First-principles data

According to r2SCAN+rVV10, Hf3Pd2NiGaAl2 in No. 38 has a V/N of 16.5 A^3/atom.
At the DFT-PBEsol level, Ta5Ru6Cu in No. 71 shows a V/N of 15.0 A^3/atom.
According to DFT (r2SCAN), Zn2SiF8 in C2/m has a V/N of 10.8 A^3/atom.
At the DFT-PBEsol level, Zr3Au3Cu2 in No. 189 shows a V/N of 17.5 A^3/atom.
According to PET-MAD-S 1.6 (machine-learned potential), La4Po3Te in No. 221 has a V/N of 35.2 A^3/atom.
According to PET-MAD-S 1.6 (machine-learned potential), Ba2La2Zr3TiN10 in I4mm has a V/N of 15.7 A^3/atom.
At the DFT (r2SCAN) level, Sr2RuH6 in No. 225 shows a V/N of 12.2 A^3/atom. Experiment gives Sr2RuH6 (Fm-3m) a volume of 12.19 Å³/atom (diffraction).
According to PBEsol+D3(BJ), Ga4PBiSb2 in No. 111 has a V/N of 26.2 A^3/atom.
According to PET-OMAD-S (machine-learned potential), GeSiC2 in No. 40 (remark: doubtful: it relaxed to a cell whose proportions differ from the given one's by over 8%) has a V/N of 14.2 A^3/atom.
According to PET-OMAD-S (machine-learned potential), HfZr3N4 in P4/mmm has a V/N of 11.7 A^3/atom.
According to DFT (r2SCAN), Ba4PdAu in No. 15 has a V/N of 47.6 A^3/atom.
According to DFT-PBEsol, V4Mo5 in No. 139 has a V/N of 14.2 A^3/atom.
At the DFT-PBEsol level, Ni3In4 in No. 12 shows a V/N of 17.5 A^3/atom.
According to MACE-MPA-0 (machine-learned potential), Cr2Pd2C in No. 166 has a V/N of 12.1 A^3/atom.
At the vdW-DF3-opt2 level, Zr2NiGeSi in No. 12 shows a V/N of 16.3 A^3/atom.
According to MACE-MPA-0 (machine-learned potential), Sn5SiN8 in No. 6 has a V/N of 15.9 A^3/atom.
According to vdW-DF3-opt1, Ba4Sr2AlGaO2 in I4/mmm has a V/N of 29.7 A^3/atom.
According to PET-OMat-S (machine-learned potential), Pb8Se3S3Te2 in No. 22 has a V/N of 30.3 A^3/atom.
At the DFT-PBEsol level, V3Rh2 in No. 139 shows a V/N of 13.2 A^3/atom.
According to r2SCAN+SOC, YTiVIr2 in No. 22 has a V/N of 18.5 A^3/atom.
According to SG4, Sr4Al5Ga in No. 38 has a V/N of 29.0 A^3/atom.
According to DFT (r2SCAN), Y2BiSbO8 in No. 65 has a V/N of 13.8 A^3/atom.
At the PET-MAD-S 1.6 (machine-learned potential) level, Sn5CdTeSe5 in No. 8 shows a V/N of 28.1 A^3/atom.
According to DFT-PBEsol, niobyl arsenate in No. 85 has a V/N of 12.6 A^3/atom.